DFT results

Q: What does PBEsol give for IrNi3Si4 (Pm) (-0.75% biaxial strain in the (010) plane)?
A: The atomic volume is 12 A^3/atom.

Task: estimate the r2SCAN result for Pb3SeTe2 (P-3m1).
Answer: atomic volume 33 A^3/atom

Q: What does MACE-MPA-0+D3(BJ) (machine-learned potential) give for SnSSe (P21/m) (biaxial ε_∥ = +0.8%, (100) plane)?
A: The atomic volume is 24 A^3/atom.

Q: What does PBEsol give for Ti2Ru4NiAl3 (P4mm)?
A: The atomic volume is 13 A^3/atom.

Task: estimate the r2SCAN result for Y2PF3 (Cmmm) (external pressure of 2 GPa).
Answer: atomic volume 23 A^3/atom

Task: estimate the SevenNet-0 (machine-learned potential) result for In3P2As (P3m1) (-2% biaxial strain in the (0001) plane).
Answer: atomic volume 27 A^3/atom

Task: estimate the PET-OMat-S (machine-learned potential) result for MnCoPdNi (Pmmm).
Answer: atomic volume 13 A^3/atom

In experiments on LaFeO3 (Pnma), the volume is 12.14 Å³/atom (275 K, diffraction).
Q: What does PBEsol give for LaFeO3 (lanthanum ferrite) (Imma)?
A: The atomic volume is 11 A^3/atom.

Measurements on unstrained AuZn (Pm-3m) find a volume of 15.58 Å³/atom (diffraction).
Q: What does PET-MAD-S 1.6 (machine-learned potential) give for B2 AuZn (Pm-3m) (biaxial ε_∥ = -2%, (001) plane)?
A: The atomic volume is 16 A^3/atom.

In experiments on unstrained KNbO3 (P4mm), the volume is 12.98 Å³/atom (diffraction).
Task: estimate the LDA result for rhombohedral perovskite potassium niobate (biaxial ε_∥ = -1%, (0001) plane).
Answer: atomic volume 12 A^3/atom

Task: estimate the PBE result for Ru6PtNiSi4 (Pm).
Answer: atomic volume 13 A^3/atom

Q: What does PBE+U give for Na2MnAlF7 (Imma)?
A: The atomic volume is 13 A^3/atom.

Q: What does PBE give for Pb3Ge13 (P3m1) (external pressure of 4 GPa)?
A: The atomic volume is 25 A^3/atom.

Task: estimate the PBEsol result for PtNiCu3 (R3m) (+3% biaxial strain in the (0001) plane).
Answer: atomic volume 13 A^3/atom

Task: estimate the MACE-MPA-0 (machine-learned potential) result for Ru2CoNiSi8 (R3m).
Answer: atomic volume 14 A^3/atom

When TiCo3 (Pm-3m) is measured, the volume is 11.38 Å³/atom (diffraction).
Task: estimate the PBE result for L12 TiCo3 (Pm-3m).
Answer: atomic volume 11 A^3/atom